DFT results

BEEF-vdW run on MgAgZn₂ (Cmmm) finished: volume = 17.7 Å³/atom
N12 run on InGaAl₂N₄ (P4̄2m), under 2.5 GPa finished: volume = 11.4 Å³/atom
Tersoff (force field) run on silicon carbide (P4₂/mnm) finished: volume = 10.5 Å³/atom; vs measured: SiC (51-layer polytype, R3m): volume = 10.34 Å³/atom (diffraction)
r2SCAN run on molybdenum diarsenide (C2/m), under 5 GPa finished: volume = 16.5 Å³/atom; vs measured: MoAs2 (C2) at ambient pressure: volume = 16.77 Å³/atom (diffraction)
LDA run on Mg3Y (Pm-3m) finished: volume = 23.9 Å³/atom
HISS run on full-Heusler VMn₂Si, under 7.5 GPa finished: volume = 10.5 Å³/atom
r2SCAN run on Rh2ZnMg (P4/mmm) finished: volume = 14.0 Å³/atom
r2SCAN run on Ti₅Ir (Cmmm) finished: volume = 16.0 Å³/atom
r2SCAN run on SrAu₂Zn₂ (Fmmm) finished: volume = 21.3 Å³/atom
HSE06 run on AuCu4Ag (F-43m) finished: volume = 13.9 Å³/atom
HSE06 run on Mn₄CP (I422) (remark: doubtful: it relaxed to a cell whose proportions differ from the given one's by over 8%) finished: volume = 12.2 Å³/atom
r2SCAN run on In₂AlGaSe₆ (P1) finished: volume = 27.5 Å³/atom